Formula, Space group, System, Method, Remark, Result, measured
Nb2V2PdIn, Cmm2, -1.6% uniaxial strain along [010], SevenNet-l3i5 (machine-learned potential), doubtful: it relaxed to a cell whose proportions differ from the given one's by over 8%, strain energy E_s 1.266 meV/atom; tension-positive uniaxial stress -1.518 GPa, -
CuSe, I4/m, on the lattice of AuSe, PBEsol+DMFT, -, largest paramagnetic-state d-shell local moment at long times 0.008 μB; largest instantaneous d-shell moment m_inst 0.416 μB; mass enhancement m*/m 1.008, -
θ-Al2Cu, -, -1.5% uniaxial strain along [100], GGA-PBEsol, -, V/N 14.5 Å3/atom, unstrained Al2Cu (I4/mcm): volume 14.96 Å³/atom (diffraction)
TiTaRe3, Fmm2, -, r²SCAN, -, V/N 15.5 Å3/atom, -
ZrRuCoGa, F-43m, -, GGA-PBEsol, -, elastic modulus C44 91.44 GPa; ν_VRH 0.306; v_L (polycrystal) 5.847 km/s; transverse elastic wave velocity in the polycrystal 3.091 km/s; θ_D^el 424.4 K, -
K2CdZnF6, Fm-3m, -, HSE06, -, computed direct band gap 5.493 eV, -
Sr2ZrNi3Sb4, P-4m2, -, MACE-MPA-0 (machine-learned potential), -, elastic modulus C11 103.8 GPa; elastic modulus C12 53.09 GPa; elastic modulus C13 54.34 GPa; elastic modulus C33 109.7 GPa; elastic modulus C44 -6.69 GPa, -
Cd3Sn2Se3TeS, Cm, -, PET-OMat-S (machine-learned potential), without LO-TO splitting, highest phonon wavenumber at q = 0 (without LO–TO splitting) 266 cm-1, -
NbIr2, Fd-3m, -, PBEsol+DMFT, -, largest paramagnetic-state d-shell local moment at long times 0.158 μB; largest instantaneous d-shell moment m_inst 1.757 μB; mass enhancement m*/m 1.059, -
MgSc2O4, Cmce, -, GGA-PBEsol, doubtful, m_h* (harmonic average over directions) 2.171 m₀, -
Ba2Pd2TeSeO12, C2, -, r²SCAN, -, enthalpy of formation -1.40 eV/atom, -
CdI2-type HfTe2, -, +1.5% shear strain between [1-100] and [11-20], HSE06+D3(BJ), -, computed band gap 0.00 eV, -
MoPt4, I4/m, +2.4% biaxial strain in the (001) plane, r²SCAN, doubtful, strain energy E_s 18.37 meV/atom, -
SiO2, P1, -1% uniaxial strain along [100], LDA, -, computed direct band gap 5.701 eV, "unstrained SiO2 (P42/mnm): optical gap 8.75 eV (single crystal, 290 K, optical absorption threshold)"
AuP3O8, C2/m, -, TPSS, -, V/N 13.9 Å3/atom, -
Sb2Si3S9, P6_3/m, -2% biaxial strain in the (0001) plane, r2SCAN+D3(BJ), -, strain perpendicular to the (0001) plane 1.883 %, -
BiZnSbO, P4/nmm, -, WC, doubtful: it includes the strain energy of another functional's geometry, enthalpy of formation -0.43 eV/atom, -
Pd20AgAu3, I4/mmm, "+2.4% uniaxial strain along [110], other dimensions held", r²SCAN, -, density of electronic states g(E) within roughly 0.4 eV on either side of the Fermi level 1.423 states/eV per atom; strain energy E_s 5.382 meV/atom; tension-positive uniaxial stress 4.466 GPa, -
Be2Hf, P6/mmm, "+2.25% uniaxial strain along [11-20], other dimensions held", HSE06, -, computed band gap 0.00 eV, -
BaSnCuSe3, P2_1/m, -, MACE-MPA-0 (machine-learned potential), without LO-TO splitting, highest phonon wavenumber at q = 0 (without LO–TO splitting) 162 cm-1, -
MgHgGe2P4, I-4, -, TM, -, V/N 21.9 Å3/atom, -
MgZnSe2, P3m1, "+4.5% uniaxial strain along [0001], other dimensions held", GGA-PBEsol, -, m_h* (harmonic average over directions) 0.345 m₀; strain energy E_s 14.00 meV/atom; tension-positive uniaxial stress 4.126 GPa, -
Mg4SiGe3P2As6, P1, -1.5% uniaxial strain along [001], HSE06, -, computed band gap 1.98 eV, -
PdNiSn, P-62m, -, PBEsol+DMFT, -, computed band gap 0.00 eV, -
Sr4Hf3O10, I4/mmm, at 10 GPa, r²SCAN, -, computed band gap 4.36 eV, -
RuO4, C2/c, -2% biaxial strain in the (100) plane, vdW-DF, doubtful, m_h* (harmonic average over directions) 2.395 m₀, -
Au3Cu, P2_1/m, -, r²SCAN, -, mass density 16.82 g/cm³; average distance from each atom to its closest neighbor 2.792 Å; lattice parameter a 4.940 Å; lattice parameter b 5.598 Å; unit-cell edge length c 9.483 Å; β (conventional cell) 99.75 °, -
TaNbWMo, F-43m, -, GGA-PBEsol, -, bulk modulus B 249 GPa, -
LaRu2FeO6, R3, -, r²SCAN, -, mass density 7.030 g/cm³; average distance from each atom to its closest neighbor 2.051 Å; lattice parameter a 5.413 Å; unit-cell edge length c 13.76 Å; mean distance between the ruthenium site and the 6 closest atoms 2.041 Å, -
CaTiBr5, C2/c, -, HISS, doubtful, average electron effective mass 2.81 m₀, -
C10H6Cl2CuI4N2, P-1, -, r2SCAN+D3(BJ), -, largest local magnetic moment (spin contribution) 0.577 μB, -
BaPbZr2O6, Amm2, on the lattice of BaPbTi2O6, r²SCAN, -, m_h* (harmonic average over directions) 0.871 m₀, -